Simulation summary

- SnSi4Ge5 [Cm], +1.5% uniaxial strain along [001]: GFN1-xTB (tight binding) strain energy 1.795 meV per atom, longitudinal stress in uniaxial tension (+) or compression (−) 1.627 GPa
- Ru2PbSrO6 [I-42m]: PBE formation energy from the elements -1.40 eV per atom
- Al4NiCoRh2 [P4/mmm]: r2SCAN electronic density of states near the Fermi level (within about 0.2 eV) 0.406 states/eV per atom, DOS spin polarization near E_F 30.75 %, maximum site-projected spin moment 0.847 Bohr magnetons
- FeBi2LaO6 [R3], at 20 GPa: PBEsol magnetization M 0.50 μB/atom
- Mg5Se2Te3 [I-4m2]: RPBE cell volume per atom 32.9 Å3/atom
- ZnSnO2 [R3m]: PBEsol cell volume per atom 14.4 Å3/atom
- ScSrB4C4 [P4/m], -3% uniaxial strain along [110]: PET-OMat-S (machine-learned potential) strain energy 13.29 meV per atom, longitudinal stress in uniaxial tension (+) or compression (−) -13.29 GPa
- HfZn2SiO6 [R3]: PBE harmonic mean of the directional hole effective masses 1.320 m₀
- Cu2SrB2O6 [I4/mcm]: PBEsol0 (remark: not the ground state) maximum site-projected spin moment 0.696 Bohr magnetons
- PbGe7 [P3m1], +2.4% uniaxial strain along [1-100]: GFN1-xTB (tight binding) cell volume per atom 26.4 Å3/atom
- KAsTe2 [P4/mbm]: r2SCAN+rVV10 electronic density of states near the Fermi level (within about 0.2 eV) 0.634 states/eV per atom
- wurtzite ZnS [P63mc]: PBEsol+D3(BJ) frequency of the lowest Γ-point optical mode (negative values denote imaginary frequencies) 65.98 cm-1
- GaCo2Y6 [Immm]: PBE formation energy from the elements -0.29 eV per atom
- magnesium chromite (MgCr2O4) [I4_1/amd]: PBEsol+U magnetization M 0.00 μB/atom
- LaMg2 [Immm]: r2SCAN cell volume per atom 27.8 Å3/atom; vs experiment: LaMg2 (Fd-3m): volume 28.27 Å³/atom (diffraction)
- Al3PAsSb [P3m1]: PBE incompressibility 63 GPa
- Sn5Ge3O8 [Cm], at 1.5 GPa: rev-vdW-DF2 harmonic mean of the directional hole effective masses 1.848 m₀
- silicon dioxide (SiO2) [Cmcm], +0.5% biaxial strain in the (100) plane: PBEsol electron effective mass 0.62 m₀; vs experiment: SiO2 (amorphous): electron mass 0.5 m_e (film, tunnelling effective mass, thermally grown thin oxide, Fowler-Nordheim tunnelling)
- Pb7S2Se5 [R-3m]: MACE-MPA-0 (machine-learned potential) incompressibility 45 GPa
- NbTaSb2O10 [Pm], -0.75% biaxial strain in the (100) plane: PET-OMAD-S (machine-learned potential) strain energy 1.931 meV per atom, mean biaxial stress (tension positive) -2.853 GPa
- Co3RuGeSi3 [R3]: PBEsol electronic density of states near the Fermi level (within about 0.2 eV) 0.600 states/eV per atom, DOS spin polarization near E_F -42.70 %, maximum site-projected spin moment 0.273 Bohr magnetons
- zincblende tantalum monocarbide: PET-OMat-S (machine-learned potential) cell volume per atom 14.1 Å3/atom; vs experiment: TaC (Fm-3m): volume 11.04 Å³/atom (diffraction)
- HfRuPdSi2 [I-4m2], on the lattice of HfRuNiSi2: PBEsol mean nearest-neighbour (NN) spacing 2.398 angstrom, average distance from the Pd site to its 4 nearest neighbors 2.326 angstrom
- 2H-silicon carbide [P6_3mc], +2.4% biaxial strain in the (10-10) plane: MEAM (force field) (remark: without LO-TO splitting) maximum zone-center phonon frequency (no LO-TO splitting) 1170 cm-1; vs experiment: unstrained SiC (3-layer polytype, F-43m): highest zone-centre phonon 795 cm⁻¹ (Raman)
- CdCsF2I [Pmmm]: PBE maximum distance from F to its first-shell neighbors 2.306 angstrom
- ZnCd2Mg3Se6 [P1], P1 order with 50% unlike pairs: PBEsol cell volume per atom 26.2 Å3/atom
- Ag4NaBr5 [C2/m]: PBE cell volume per atom 25.3 Å3/atom
- Nb2FeNaO6 [P4/mmm]: r2SCAN calculated E_gap 0.00 eV
- HfTaC2 [P4/mmm]: rev-vdW-DF2 (remark: without LO-TO splitting) maximum zone-center phonon frequency (no LO-TO splitting) 639 cm-1
- AlGa3AsSb3 [R3m], +3% biaxial strain in the (0001) plane, other dimensions held: PBEsol (remark: doubtful: the gap is so narrow that the bands may be crossed or inverted) calculated E_gap 0.06 eV
- GeSi2O6 [C222], +2% uniaxial strain along [001], other dimensions held: PBE mean nearest-neighbour (NN) spacing 1.655 angstrom
- Pb3Si5 [Pmm2], -1% uniaxial strain along [100]: MACE-MPA-0 (machine-learned potential) (remark: doubtful: it relaxed to a cell whose proportions differ from the given one's by over 8%) cell volume per atom 27.4 Å3/atom